First-principles data

HSE06 hybrid DFT run on Lu2S3 [Pnma, no. 62] finished: calculated Eg^dir = 1.48 eV, calculated band gap with SOC = 1.47 eV; vs observed: Lu2S3 (R-3c): band gap = 3.44 eV (295 K, optical absorption edge)
HSE06 hybrid DFT run on Ag2GeP2 [I-42d, no. 122] finished: calculated Eg^dir = 0.19 eV, calculated band gap with SOC = 0.18 eV, calculated smallest direct gap including spin–orbit coupling (SOC) = 0.18 eV
HSE06 hybrid DFT run on Am2Zr7O16 [R-3, no. 148] finished: calculated Eg^dir = 1.27 eV
HSE06 hybrid DFT run on Gd4ZrO4Se4 [C2/m, no. 12] finished: calculated Eg^dir = 1.86 eV